Au7Zn2 in P-3m1 | DFT-r2SCAN | volume per atom: 16.8 Å³/atom
tetragonal CuPt4Ca2Ge3 in P-4m2, no. 115 | DFT-r2SCAN | volume per atom: 18.3 Å³/atom
CrAmCmHfO6 in F-43m | r²SCAN+U | volume per atom: 12.6 Å³/atom
tetragonal BiPt5Fe in P4/mmm, no. 123 | DFT-r2SCAN | volume per atom: 17.4 Å³/atom
spinel CdYb2Se4 | r²SCAN+rVV10 | volume per atom: 27.6 Å³/atom; vs experimental value: volume 27.36 Å³/atom (diffraction)
monoclinic TaSnSe2 in C2, no. 5 | DFT-r2SCAN | volume per atom: 24.0 Å³/atom
rhombohedral Y6CmO12 in R-3, no. 148 | DFT-r2SCAN | volume per atom: 14.0 Å³/atom
CsAgOsCl6 in C2 | r²SCAN+rVV10 | volume per atom: 31.5 Å³/atom
rhombohedral Ga2CoMn3V2 in R3m, no. 160 | DFT-r2SCAN | volume per atom: 13.4 Å³/atom
tetragonal InCo8 in I4/mmm, no. 139 | DFT-r2SCAN | volume per atom: 11.8 Å³/atom
Rb2PaUTe4 in P2/m | r²SCAN+rVV10 | volume per atom: 37.7 Å³/atom
monoclinic C11H11F3O4 in C2, no. 5 | r²SCAN+rVV10 | volume per atom: 8.6 Å³/atom
monoclinic Pu2CeCs3Se6 in C2/m, no. 12 | r²SCAN+rVV10 | volume per atom: 34.1 Å³/atom
orthorhombic FeMo5Nb6 in Immm, no. 71 | DFT-r2SCAN | volume per atom: 16.4 Å³/atom
orthorhombic Ga3ZrLa in Cmcm, no. 63 | DFT-r2SCAN | volume per atom: 21.9 Å³/atom
RbAg2ZnF8 in P-1 | DFT-r2SCAN | volume per atom: 15.8 Å³/atom
orthorhombic C4H6BF4LiO2 in P2_12_12_1, no. 19 | r²SCAN+rVV10 | volume per atom: 9.5 Å³/atom; vs experimental value: volume 10.28 Å³/atom (110 K, diffraction)
cubic FeMnTaTi in F-43m, no. 216 | DFT-r2SCAN | volume per atom: 13.4 Å³/atom
monoclinic SnY6P2S3 in C2/m, no. 12 | DFT-r2SCAN | volume per atom: 23.3 Å³/atom
TiMoGe4 in Cmmm | DFT-r2SCAN | volume per atom: 15.4 Å³/atom
triclinic Zr3Y4O12 in P-1, no. 2 | DFT-r2SCAN | volume per atom: 13.2 Å³/atom
orthorhombic MgNa2TeS4 in Imma, no. 74 | DFT-r2SCAN | volume per atom: 20.9 Å³/atom
monoclinic NH4SbO2 in P2_1/c, no. 14 | r²SCAN+rVV10 | volume per atom: 9.9 Å³/atom
tetragonal Sn2Y3 in P4/mbm, no. 127 | DFT-r2SCAN | volume per atom: 28.6 Å³/atom
orthorhombic NbCuS3 in Pnma, no. 62 | DFT-r2SCAN | volume per atom: 20.0 Å³/atom
tetragonal AgMg4 in I4/m, no. 87 | DFT-r2SCAN | volume per atom: 20.6 Å³/atom
tetragonal In3ZrLa12 in P4/mmm, no. 123 | DFT-r2SCAN | volume per atom: 32.8 Å³/atom
tetragonal ordered Rb0.5K0.5InTe2 in I422, no. 97 | r²SCAN+rVV10 | volume per atom: 35.0 Å³/atom
Y4SeS2 in R-3m | DFT-r2SCAN | volume per atom: 24.2 Å³/atom
monoclinic MnCoKCl5 in C2/c, no. 15 | r²SCAN+U+rVV10 | volume per atom: 25.4 Å³/atom
Pd2TaIn in P4/mmm | DFT-r2SCAN | volume per atom: 16.7 Å³/atom
NaYI4 in P2/m | r²SCAN+rVV10 | volume per atom: 39.1 Å³/atom